Computed values

formula  symmetry  system  functional  V/N [Å³/atom]  observed
strontium copper oxide (Sr$_2$CuO$_3$)  Immm, orthorhombic  (001)-plane biaxial strain: -1.6%  PET-OMat-S (machine-learned potential)  14.6  unstrained Sr2CuO3 (Immm): volume = 14.54 Å³/atom (diffraction)